{"compound": "rock-salt tantalum carbide", "method": "DFT (PBEsol)", "density of states within about 0.2 eV of the Fermi level [states/eV per atom]": 0.313, "mean Fermi velocity [10⁵ m/s]": 9.596, "elastic constant C11 [GPa]": 777.2, "elastic constant C12 [GPa]": 131.5, "elastic constant C44 [GPa]": 183.8, "expt.": "C11 = 550 GPa (B1, single crystal, neutron data), C12 = 150 GPa (B1, single crystal, neutron data), C44 = 190 GPa (B1, single crystal, neutron data)"}
{"compound": "W2MoS5Se", "system": "2D form, uniaxially strained by -1% along a shortest lattice vector", "method": "HSE06@PBE", "remark": "doubtful", "ionization potential [eV]": 5.94}
{"compound": "CuPdNiZn", "space_group": "#216", "method": "DFT (PBEsol)", "remark": "doubtful", "density of states within about 0.2 eV of the Fermi level [states/eV per atom]": 0.249}
{"compound": "titanium trichloride", "space_group": "#162", "system": "at the lattice parameters of ZrCl3", "method": "vdW-DF-C09", "net magnetic moment [μB per atom]": 0.25}
{"compound": "Pb2ZrTiO6", "space_group": "Amm2", "method": "DFT (PBE)", "remark": "doubtful", "mean electron effective mass [electron masses]": 0.48}
{"compound": "HfMoO5", "space_group": "#31", "system": "under 6 GPa", "method": "DFT (PBEsol)", "calculated band gap [eV]": 0.69}
{"compound": "SnZnO2", "space_group": "#115", "method": "DFT (PBEsol)", "remark": "doubtful: it includes the strain energy of another functional's geometry", "formation energy [eV per atom]": -1.09}
{"compound": "CdBe3S2Se2", "space_group": "#156", "system": "under 8 GPa", "method": "DFT (PBE)", "volume [Å³ per atom]": 16.7}
{"compound": "Lu2Ge2O5", "space_group": "P-3m1", "method": "DFT (PBE)", "volume [Å³ per atom]": 15.2}
{"compound": "CdGa2SiO6", "space_group": "P-6m2", "system": "on the lattice of CdIn2SiO6", "method": "DFT (PBEsol)", "mean distance to the nearest neighbour [Å]": 1.931, "mean distance from the Ga site to its 6 nearest neighbours [Å]": 2.201}
{"compound": "GeC", "space_group": "R-3m", "method": "DFT-LDA", "formation energy [eV per atom]": 0.48}
{"compound": "TiNbSiGe", "space_group": "Pmmm", "system": "+3% uniaxial strain along [001]", "method": "DFT-LDA", "density of states within about 0.2 eV of the Fermi level [states/eV per atom]": 0.590}
{"compound": "WMo2N3", "space_group": "#187", "method": "DFT (PBEsol)", "volume [Å³ per atom]": 9.9}
{"compound": "CrMnO4", "space_group": "#65", "system": "under 15 GPa", "method": "revPBE", "density of states within about 0.2 eV of the Fermi level [states/eV per atom]": 0.324, "spin polarisation near the Fermi level [%]": -67.89, "largest spin moment on one atom [μB]": 2.366}
{"compound": "Zr", "space_group": "Fm-3m", "method": "DFT (PBE)", "volume [Å³ per atom]": 23.2, "expt.": "Zr (Im-3m): volume = 23.72 Å³/atom (diffraction)"}
{"compound": "LuGaAl2O6", "space_group": "#146", "method": "revPBE+D3(BJ)", "calculated smallest direct gap [eV]": 4.035}
{"compound": "Sc3InN4", "space_group": "#166", "system": "-3% [0001] uniaxial strain", "method": "DFT (PBEsol)", "lattice constant a [Å]": 3.228, "lattice constant c [Å]": 30.16, "density [g/cm³]": 5.596, "mean distance to the nearest neighbour [Å]": 2.234, "shortest distance from N to its first shell of neighbours [Å]": 2.214, "longest distance from N to its first shell of neighbours [Å]": 2.290}
{"compound": "α-lithium nitride", "method": "r2SCAN meta-GGA", "volume [Å³ per atom]": 10.9, "expt.": "volume = 11.36 Å³/atom (diffraction)"}
{"compound": "HfPt3Se8", "system": "2D form, ε_biax = +0.8% in plane", "method": "DFT (PBEsol)", "mean distance to the nearest neighbour [Å]": 2.522, "height between the outermost atoms [Å]": 3.154, "shortest distance from Hf to its first shell of neighbours [Å]": 2.662, "longest distance from Hf to its first shell of neighbours [Å]": 2.669}
{"compound": "HfNbO4", "space_group": "#88", "method": "SevenNet-0 (machine-learned potential)", "lowest optical phonon at the zone centre (negative if imaginary) [cm⁻¹]": 41.09}
{"compound": "TaNb3N4", "space_group": "Pmm2", "system": "+3% biaxial strain in the (001) plane", "method": "PET-OMat-S (machine-learned potential)", "volume [Å³ per atom]": 11.6}
{"compound": "AuPb4", "space_group": "#68", "method": "MACE-MPA-0 (machine-learned potential)", "formation energy [eV per atom]": -0.03}
{"compound": "Ga3P2As", "space_group": "#44", "method": "PET-OMat-S (machine-learned potential)", "volume [Å³ per atom]": 21.8}
{"compound": "NaTe2O6", "space_group": "#227", "method": "DFT (PBE)", "density of states within about 0.4 eV of the Fermi level [states/eV per atom]": 0.079}